First-principles data

r2SCAN+U run on tetragonal manganese(II) fluoride (I4/m) finished: calculated Eg = 3.73 eV; vs expt.: MnF2 (phase not stated): band gap 9.9 eV (polymorph uncertain)
HSE06 run on monoclinic NaMnMoN3 (Cc) finished: calculated Eg = 1.99 eV
HSE06 run on Hg2CdSe3 (Imm2) finished: calculated Eg = 0.36 eV
HSE06 run on tetragonal RbKMg2P2 (P4/nmm) finished: calculated Eg = 2.48 eV
r2SCAN+U run on trigonal Mn2F3 (P-3m1) finished: calculated Eg = 1.47 eV
HSE06 with spin-orbit coupling run on NaSrAs (P-62m) finished: calculated Eg = 1.60 eV
PBE0 run on tetragonal AcNbO4 (I41/a) finished: calculated Eg = 6.91 eV
HSE06 run on O3-NaScO2 finished: calculated Eg = 5.87 eV
HSE06 run on tetragonal Tl2InGaTe4 (I-42m) finished: calculated Eg = 1.13 eV; vs expt.: Tl2InGaTe4 (alloy, I4/mcm): band gap 0.85 eV (thermal gap from resistivity and Hall carrier density)
r2SCAN run on hexagonal Ta3Ni3BeB2 (P-62m) finished: calculated Eg = 0.00 eV
HSE06 run on triclinic K2B2S3O13 (P1) finished: calculated Eg = 7.81 eV
an optimally tuned hybrid with spin-orbit coupling run on tetragonal bismuth zinc titanate (P4mm) finished: calculated Eg = 2.10 eV
r2SCAN run on hexagonal Au4In3Sn3 (P-6m2) finished: calculated Eg = 0.00 eV
r2SCAN run on orthorhombic NaAlGeO4 (Pmc21) finished: calculated Eg = 4.23 eV
PBE run on hexagonal Ca2EuNi3Si3 (P-62m) finished: calculated Eg = 0.00 eV
HSE06 run on CsAg3O2 (P-3m1) finished: calculated Eg = 2.59 eV
r2SCAN+U run on tetragonal SrCoF4 (I41/a) finished: calculated Eg = 4.65 eV
r2SCAN run on rhombohedral ordered Hf0.75Zr0.25 (R3m) finished: calculated Eg = 0.00 eV
r2SCAN+rVV10 run on rhombohedral NbTeCl (R3m) finished: calculated Eg = 1.18 eV
r2SCAN run on orthorhombic Ce2Co3Si5 (Ibam) finished: calculated Eg = 0.00 eV
HSE06 run on cubic titanium difluoride (Fm-3m) finished: calculated Eg = 3.16 eV
DD-r2SCANH with spin-orbit coupling run on orthorhombic barium magnesium fluoride (Cmc21) finished: calculated Eg = 12.59 eV; vs expt.: optical gap 9.5 eV (absorption onset from transmission and excitation spectra)
HSE06 run on Y2BiO3Br3 (P4/nmm) finished: calculated Eg = 3.41 eV
HSE06 run on CsCu3I4 (P2) finished: calculated Eg = 3.32 eV
r2SCAN run on hexagonal GdCuSi (P63/mmc) finished: calculated Eg = 0.00 eV
HSE06 run on monoclinic KSbO (P21/m) finished: calculated Eg = 0.00 eV
an optimally tuned hybrid with spin-orbit coupling run on monoclinic TlZrF5 (P21/c) finished: calculated Eg = 7.80 eV
r2SCAN run on rhombohedral Pb2FeSbO6 (R3) finished: calculated Eg = 1.75 eV
an optimally tuned hybrid with spin-orbit coupling run on monoclinic BaSi3P2Se4 (C2) finished: calculated Eg = 2.96 eV
r2SCAN run on tetragonal Pd3AuS4 (P42/m) finished: calculated Eg = 0.00 eV
HSE06 run on Ca2HfO4 (P21/c) finished: calculated Eg = 6.02 eV
r2SCAN run on tetragonal La2V3O9 (P4/mmm) finished: calculated Eg = 0.00 eV